First-principles data

We ran PBE on the (0001) surface of β-Ge3N4 in P63/m (4.7 Å film) and found that its electron affinity is 5.77 eV.
When MgPtHgSi in P63mc is calculated with PBE, the DOS within ~0.4 eV of EF is 0.370 states/eV per atom.
When a (0001)-oriented Mg3Sn surface in P63/mmc (d_slab = 13.0 Å) is calculated with PBEsol, the average nearest-neighbor distance ⟨dNN⟩ is 3.096 Å, the height difference between the highest and lowest nuclei in the film is 10.34 Å and the shortest interatomic distance is 3.081 Å.
We ran r2SCAN on the (001) surface of GeSiO4 in P21/c (9.3 Å film) and found that its electron affinity is 4.27 eV.
We ran AM05 on an In_Fe center in Co3NiFe8 in Pm-3m (1 out of 16) and found that its DOS within ~0.4 eV of EF is 0.888 states/eV per atom, its spin polarization ratio near the Fermi energy is -50.07 %, its total spin moment ms of the cell is 50.29 μ_B and its largest local spin magnetic moment μ_spin is 2.687 μ_B.
When a (11-20)-oriented Hg2SeTe surface in P3m1 (d_slab = 11.2 Å) is calculated with PET-MAD-S 1.6 (machine-learned potential), the surface formation energy is 0.15 J/m^2.
We ran SevenNet-l3i5 (machine-learned potential) on a neutral Na_i center in Na3ClI2 in P-3m1 (vs. pure elements, 24 atoms/cell) and found that its formation energy E_f is -0.21 eV.
When a (010)-oriented β-NaFeO2-type magnesium silicon nitride surface (d_slab = 16.2 Å) is calculated with PBEsol, the E_vac − E_VBM is 5.54 eV.
Experimentally, WMoS2Se2 (alloy, P63/mmc) has an optical gap of 1.74 eV (nanostructure, UV-Vis absorbance). We ran PBE+D3(BJ) on a two-dimensional structure of WMoS2Se2 in Pm (1 layer thick) and found that its computed lowest direct bandgap is 1.654 eV.
We ran PBE on a neutral v_N center (site 3 of 6) in TaNbN2 in Pm (24-atom host supercell) and found that its average outward relaxation of the first-neighbor shell around the defect is 0.013 Å and its maximum change in position of a host atom is 0.017 Å.
When a (010)-oriented In3PAsSb surface in Cm (d_slab = 6.6 Å) is calculated with r2SCAN, the E_vac − E_VBM is 5.10 eV.
We ran PBE on the (11-20) surface of ferroelectric LiNbO3 in R3c (7.8 Å film) and found that its surface formation energy is 1.02 J/m^2.
When the (010) surface of K2PbSiTe4 in C2/m (8.4 Å film) is calculated with WC, the electron affinity is 2.96 eV.
When a (010)-oriented HfMoP2 surface in Imm2 (d_slab = 5.1 Å) is calculated with PBE, the density of states at the Fermi level is 0.816 states/eV per atom.
When a Cu_Ni center in Fe3Co2Ni in P-3m1 (1 out of 6) is calculated with PBE, the substitution energy E_sub is 0.33 eV.
We ran PET-OMAD-S (machine-learned potential) on SnPb3Se4 in Pm-3m and found that its θD from the mean sound velocity is 182.9 K.
Experiment gives bulk RbF (Fm-3m) a band gap of 10.0 eV (approximate value). When the (001) surface of rock-salt RbF in Fm-3m (17.2 Å film) is calculated with HSE06@PBE, the computed lowest direct bandgap is 6.794 eV.
We ran PET-OMat-S (machine-learned potential) on Al2GaP3 in Cmc21 and found that its alloy formation enthalpy from the P63mc parent compounds GaP and AlP is 1.450 meV/atom.
When GaPN2O in Cm is calculated with GW (G₀W₀@PBE), the computed band gap is 5.92 eV.
When Cd2STe in Pmn21 is calculated with HSE06@PBE, the computed band gap is 1.04 eV.
We ran MACE-MPA-0 (machine-learned potential) on a neutral Si-on-Ge antisite in Co4GeSi3 in R3 (32-atom cell, from the pure elements) and found that its formation energy E_f is -0.89 eV.
When a Zn_Al center (site 3 of 4) in Al4BAs4Sb in Cm (Zn doping level: 12.5%) is calculated with PBEsol, the computed electronic gap between occupied and empty levels is 0.000 eV.
When Li4SO in P4/mmm is calculated with PBE+D3(BJ), the computed band gap is 2.71 eV.
When BaCaZr2O6 in Imm2 is calculated with PBE, the ΔEf is -3.24 eV atom⁻¹.
We ran PBE+U on a (100)-oriented ZrTi3O8 surface in Cmmm (d_slab = 9.9 Å) (remark: doubtful: it includes the strain energy of another functional's geometry) and found that its surface formation energy is 0.80 J/m^2.
When a neutral C_Si center (site 4 of 4) in SnSi4C5 in R3m (30-atom host supercell) is calculated with PBE0 (remark: doubtful: the step to a band edge, which was taken from another method's bands, may not hold here), the computed widest band gap in the vicinity of the Fermi level is 1.819 eV and the computed electronic gap between occupied and empty levels is 1.819 eV.
We ran r2SCAN on a neutral v_Ge center (site 1 of 3) in Ge3Si3N8 in Pm (28-atom host supercell) and found that its total spin moment ms of the cell is 4 μ_B and its largest local spin magnetic moment μ_spin is 0.658 μ_B.
When a neutral v_Si center (next to 3 Ge and 1 Sn) in Sn5GeSi4 in Cm (30-atom host supercell) is calculated with r2SCAN, the DOS within ~0.4 eV of EF is 0.216 states/eV per atom.
We ran r2SCAN+rVV10 on a (11-20)-oriented WMoN2 surface in P-6m2 (d_slab = 7.1 Å) and found that its DOS within ~0.2 eV of EF is 0.540 states/eV per atom.
We ran r2SCAN on the (110) surface of SnHfO4 in I41md (4.8 Å film) and found that its electron affinity is 5.15 eV.
When a (100)-oriented ZrTiSn2 surface in Pmn21 (d_slab = 6.3 Å) is calculated with r2SCAN (remark: doubtful: it includes the strain energy of another functional's geometry), the surface formation energy is 1.16 J/m^2.
We ran HSEsol on GeBiSbSe4 in R3m and found that its computed lowest direct bandgap is 0.329 eV.